Simulation summary

orthorhombic SiGe (Imm2), (001) in-plane biaxial strain of -2.4%
functional: evGW0@r2SCAN
computed minimum vertical band gap: 1.008 eV

tetragonal CuLiPd6Pt4 (I4/mmm)
functional: vdW-DF2
computed bandgap energy: 0.00 eV

trigonal TiZrN2 (P-3m1)
functional: AM05
density of states N(E) averaged over approximately EF ± 0.2 eV: 0.334 states/eV per atom

rhombohedral Al3RuNb2 (R-3m)
functional: PET-OMAD-S (machine-learned potential)
B0: 161 GPa

Cs3RbPd2Te4 (C2)
functional: PET-OMat-S (machine-learned potential)
B0: 21 GPa

tetragonal YCaSb (P4/nmm)
functional: PET-OMat-S (machine-learned potential)
remark: without LO-TO splitting
highest Γ-point phonon frequency: 179 1/cm

LuZr3 (P-6m2)
functional: HSE06
minimum optical phonon frequency ω_min at the Γ point (imaginary modes negative): 68.08 1/cm

RbKH2Cl4 (I422)
functional: PBEsol
remark: without LO-TO splitting
highest Γ-point phonon frequency: 1016 1/cm

tetragonal Al2KLiS4 (I-4)
functional: PET-MAD-S 1.6 (machine-learned potential)
elastic modulus C44: 21.32 GPa
Voigt-Reuss-Hill Poisson ratio ν_VRH: 0.300
polycrystalline longitudinal sound velocity: 5.268 km/s
polycrystalline transverse sound velocity: 2.814 km/s
Debye temperature ΘD from the average sound velocity: 330.5 K

hexagonal ZrHfN2 (P63/mmc)
functional: HSE06
density of states N(E) averaged over approximately EF ± 0.2 eV: 0.050 states/eV per atom

ZnGa2SnN4 (I-42m)
functional: PBEsol0
computed bandgap energy: 2.52 eV

trigonal Al6P2AsSb3 (P3m1)
functional: r2SCAN
computed minimum vertical band gap: 0.663 eV

orthorhombic Ni3ZnSr2Si4N2 (C222)
functional: HSE06
density of states N(E) averaged over approximately EF ± 0.4 eV: 0.273 states/eV per atom
highest Γ-point phonon frequency of the simulation cell: 971.9 1/cm
enthalpy of mixing ΔH_mix from the I4/mmm end members SrNi2Si2N and SrZn2Si2N: 4.636 meV atom⁻¹

In7N2P4As (R3m), -2.25% uniaxial strain along [11-20], other dimensions held
functional: PBEsol
minimum optical phonon frequency ω_min at the Γ point (imaginary modes negative): 26.28 1/cm

SC16 aluminium arsenide
functional: GFN1-xTB (tight binding)
minimum optical phonon frequency ω_min at the Γ point (imaginary modes negative): 60.03 1/cm

orthorhombic AlW3Ti4 (Pmmm)
functional: MACE-MPA-0 (machine-learned potential)
G_VRH: 56.07 GPa
Hill Young's modulus EH: 149.4 GPa
Voigt-Reuss-Hill Poisson ratio ν_VRH: 0.333
polycrystalline longitudinal sound velocity: 4.729 km/s
polycrystalline transverse sound velocity: 2.369 km/s
Debye temperature ΘD from the average sound velocity: 314.0 K

hexagonal BaRbAs (P63/mmc), constrained to the KBaAs lattice
functional: GW (G₀W₀@HSE06)
computed minimum vertical band gap: 1.759 eV

YVB4 (P6/mmm)
functional: r2SCAN
computed bandgap energy: 0.00 eV

monoclinic CuBaBSe3 (C2/m), under 4 GPa
functional: MS1
computed bandgap energy: 0.87 eV

tetragonal lithium zinc orthophosphate (I-4), -0.5% [100] uniaxial strain
functional: r2SCAN
strain energy Es: 0.053 meV atom⁻¹
axial stress under uniaxial loading (tensile positive): -0.284 GPa

trigonal InBaSiH (P3m1), constrained to the BaInGeH lattice
functional: DD-RSH-CAM
computed bandgap energy: 0.87 eV

half-Heusler HfIrSb (F-43m)
functional: r2SCAN
atomic volume: 20.8 Å^3/atom

rhombohedral Cd7Se5Te2 (R3m)
functional: r2SCAN
density ρ: 5.570 g/cm3
average nearest-neighbour interatomic distance: 2.678 Å
lattice constant a: 4.424 Å
unit-cell edge length c: 75.84 Å
average of the 4 shortest interatomic distances from the Cd site: 2.711 Å

omega-Fe (P6/mmm)
functional: PBEsol
remark: doubtful; without LO-TO splitting
highest Γ-point phonon frequency: 351 1/cm

cubic ZnCdK2F6 (Fm-3m)
functional: HSE06
density ρ: 4.026 g/cm3
average nearest-neighbour interatomic distance: 2.243 Å
lattice constant a: 8.483 Å
average of the 12 shortest interatomic distances from the K site: 3.001 Å

cubic AlAg2LiF6 (Fm-3m)
functional: PET-MAD-S 1.6 (machine-learned potential)
atomic volume: 11.0 Å^3/atom

BaSr2CaO4 (Cmmm), -0.8% biaxial strain in the (001) plane
functional: HSE06
computed minimum vertical band gap: 4.280 eV

orthorhombic PtNb (Amm2), +1% [001] uniaxial strain
functional: HSE06
computed bandgap energy: 0.00 eV
experiment: unstrained PtNb (phase not stated): band gap = 0 eV (a metal, no gap)

rhombohedral rubidium hexachlorozirconate (R-3)
functional: HSE06+D3(BJ)
atomic volume: 27.9 Å^3/atom
experiment: Rb2ZrCl6 (Fm-3m): volume = 29.29 Å³/atom (diffraction)

tetragonal Ni2RuY3 (P4/mmm)
functional: SevenNet-0 (machine-learned potential)
remark: without LO-TO splitting
highest Γ-point phonon frequency: 189 1/cm

monoclinic BaHBrCl (Pm), (001) in-plane biaxial strain of +0.5%
functional: PBEsol
strain energy Es: 0.183 meV atom⁻¹
mean in-plane stress (negative in compression): 0.231 GPa

macedonite (lead(II) titanate), (110) in-plane biaxial strain of +1.5%
functional: SCAN+rVV10
strain energy Es: 3.167 meV atom⁻¹
mean in-plane stress (negative in compression): 3.042 GPa